DFT results

crystal, space group, system, lab value, functional, result
A15 V3Si, "Pm-3n, no. 223", -, -, DFT-PBE, density of electronic states g(E) within roughly 0.2 eV on either side of the Fermi level 1.484 states/eV per atom
CsCl-type NiAl, -, -, -, DFT (LDA), density of electronic states g(E) within roughly 0.2 eV on either side of the Fermi level 0.396 states/eV per atom; mean carrier speed at the Fermi energy 7.463 10⁵ m/s
L12 Pt3Sn, Pm-3m, -, -, DFT-r2SCAN, density of electronic states g(E) within roughly 0.2 eV on either side of the Fermi level 0.278 states/eV per atom; mean carrier speed at the Fermi energy 3.259 10⁵ m/s; direction-averaged Drude plasma frequency 2.365 eV; direction-averaged ρλ 31.45 10⁻¹⁶ Ω m²
WMoIrPt, Pmm2, on the lattice of WMoIrCu, -, DFT (LDA), density of electronic states g(E) within roughly 0.2 eV on either side of the Fermi level 0.479 states/eV per atom; mean carrier speed at the Fermi energy 5.597 10⁵ m/s
TiTaC2, "P4/mmm, no. 123", -, -, DFT (LDA), density of electronic states g(E) within roughly 0.2 eV on either side of the Fermi level 0.290 states/eV per atom; mean carrier speed at the Fermi energy 6.867 10⁵ m/s
AlB2-type TiB2, "P6/mmm, no. 191", -, "shear modulus 263 GPa (isotropic average), Young's modulus 540 GPa (ceramic, density 4.5 g/cm3), C11 690 GPa (hexagonal, single crystal, 298 K), C12 48 GPa (single crystal, dynamic resonance), C13 101 GPa (hexagonal)", DFT-PBEsol, density of electronic states g(E) within roughly 0.2 eV on either side of the Fermi level 0.130 states/eV per atom; polycrystalline shear modulus in the Voigt-Reuss-Hill approximation 269.3 GPa; aggregate Young's modulus Y (VRH) 604.1 GPa; elastic tensor component C11 675.6 GPa; elastic tensor component C12 71.59 GPa; elastic tensor component C13 112.3 GPa
gamma-TiAl, P4/mmm, -, -, revPBE, density of electronic states g(E) within roughly 0.2 eV on either side of the Fermi level 0.909 states/eV per atom; mean carrier speed at the Fermi energy 3.693 10⁵ m/s
Ni2Ga3, "P-3m1, no. 164", -, -, DFT-PBEsol, density of electronic states g(E) within roughly 0.2 eV on either side of the Fermi level 0.276 states/eV per atom; polycrystalline shear modulus in the Voigt-Reuss-Hill approximation 73.32 GPa; aggregate Young's modulus Y (VRH) 187.9 GPa; elastic tensor component C11 233.2 GPa; elastic tensor component C12 95.04 GPa; elastic tensor component C13 86.08 GPa
LaAl2Ge2, "P-3m1, no. 164", +1% axial strain in the [0001] direction, -, DFT-PBE, density of electronic states g(E) within roughly 0.2 eV on either side of the Fermi level 0.362 states/eV per atom; strain energy per atom 0.669 meV per atom; uniaxial normal stress (compression negative) 0.807 GPa
Zr2CN, "R-3m, no. 166", -, -, DFT-r2SCAN, density of electronic states g(E) within roughly 0.2 eV on either side of the Fermi level 0.245 states/eV per atom; mean carrier speed at the Fermi energy 8.542 10⁵ m/s
hcp Lu, -, at 1.5 GPa, "Lu (P63/mmc) at ambient pressure: shear modulus 27.2 GPa (single crystal, Hill average of measured single-crystal constants), C12 32 GPa (single crystal, ultrasonic); Lu (hcp, P63/mmc) at ambient pressure: Young's modulus 68.6 GPa (298 K), C11 88.06 GPa (single crystal, 198 K)", DFT-PBEsol, density of electronic states g(E) within roughly 0.2 eV on either side of the Fermi level 1.540 states/eV per atom; mean carrier speed at the Fermi energy 3.463 10⁵ m/s; polycrystalline shear modulus in the Voigt-Reuss-Hill approximation 37.83 GPa; aggregate Young's modulus Y (VRH) 92.65 GPa; elastic tensor component C11 107.8 GPa; elastic tensor component C12 33.49 GPa
Ge3C, "P-4m2, no. 115", -, -, DFT-PBEsol, density of electronic states g(E) within roughly 0.2 eV on either side of the Fermi level 0.110 states/eV per atom; polycrystalline shear modulus in the Voigt-Reuss-Hill approximation 65.73 GPa; aggregate Young's modulus Y (VRH) 162.2 GPa; elastic tensor component C11 180.1 GPa; elastic tensor component C12 54.88 GPa; elastic tensor component C13 65.46 GPa
Ti3Sb, Pm-3n, -, -, DFT-PBE, density of electronic states g(E) within roughly 0.2 eV on either side of the Fermi level 1.631 states/eV per atom
alpha-Cr, -, at 6 GPa, -, DFT-r2SCAN, density of electronic states g(E) within roughly 0.2 eV on either side of the Fermi level 0.605 states/eV per atom; mean carrier speed at the Fermi energy 5.795 10⁵ m/s
Ta2WN3, "P-62m, no. 189", -, -, DFT-r2SCAN, density of electronic states g(E) within roughly 0.2 eV on either side of the Fermi level 0.446 states/eV per atom; polycrystalline shear modulus in the Voigt-Reuss-Hill approximation 149.4 GPa; aggregate Young's modulus Y (VRH) 390.2 GPa; elastic tensor component C11 502.2 GPa; elastic tensor component C12 266.2 GPa; elastic tensor component C13 210.1 GPa
purple gold (AuAl2), -, -, -, DFT-r2SCAN, density of electronic states g(E) within roughly 0.2 eV on either side of the Fermi level 0.293 states/eV per atom; mean carrier speed at the Fermi energy 11.23 10⁵ m/s; direction-averaged Drude plasma frequency 7.700 eV; direction-averaged ρλ 10.21 10⁻¹⁶ Ω m²
CaCu2Si2, "I4/mmm, no. 139", -, -, AM05, density of electronic states g(E) within roughly 0.2 eV on either side of the Fermi level 0.299 states/eV per atom
inverse perovskite La3InN, -, -, -, LDA+SOC, density of electronic states g(E) within roughly 0.2 eV on either side of the Fermi level 0.509 states/eV per atom
LaPt5, P6/mmm, on the lattice of LaZn5, -, DFT-PBE, density of electronic states g(E) within roughly 0.2 eV on either side of the Fermi level 0.731 states/eV per atom
beta-Sn, I41/amd, at 2 GPa, -, DFT (LDA), density of electronic states g(E) within roughly 0.2 eV on either side of the Fermi level 0.457 states/eV per atom; mean carrier speed at the Fermi energy 13.06 10⁵ m/s
Al, "I4_1/amd, no. 141", -, -, LDA (VWN), density of electronic states g(E) within roughly 0.2 eV on either side of the Fermi level 0.496 states/eV per atom; mean carrier speed at the Fermi energy 13.71 10⁵ m/s
Ru3Mo, "Pm-3m, no. 221", -, -, DFT-r2SCAN, density of electronic states g(E) within roughly 0.2 eV on either side of the Fermi level 0.851 states/eV per atom
TaMo2CN2, P-6m2, -, -, DFT-r2SCAN, density of electronic states g(E) within roughly 0.2 eV on either side of the Fermi level 0.298 states/eV per atom
SrSi, "Cmcm, no. 63", -, -, PBE+D3(BJ), density of electronic states g(E) within roughly 0.2 eV on either side of the Fermi level 0.375 states/eV per atom; mean carrier speed at the Fermi energy 3.563 10⁵ m/s